First-principles data

[DFT (PBE)] TiGe₂TaO₆ [Fm3̄m]: volume per atom = 12.4 Å3/atom
[DFT (PBEsol)] TlSe-type KInS2 [I4/mcm]: volume per atom = 24.8 Å3/atom; vs experimental value: KInS2 (C2/c): volume = 27.91 Å³/atom (diffraction)
[MACE-MPA-0 (machine-learned potential)] MgMn₅S₃Se₃ [P3m1], -1.5% biaxial strain parallel to (101̄0): volume per atom = 24.5 Å3/atom
[DFT (PBE)] W3MoGeSi7 [I4mm], -1.5% biaxial strain in the (110) plane: electronic DOS in a window of about ±0.4 eV centered on the Fermi energy = 0.139 states/eV per atom, E(ε) − E(0) = 10.23 meV per atom, mean in-plane stress σ_∥ (positive = tensile) = -7.810 GPa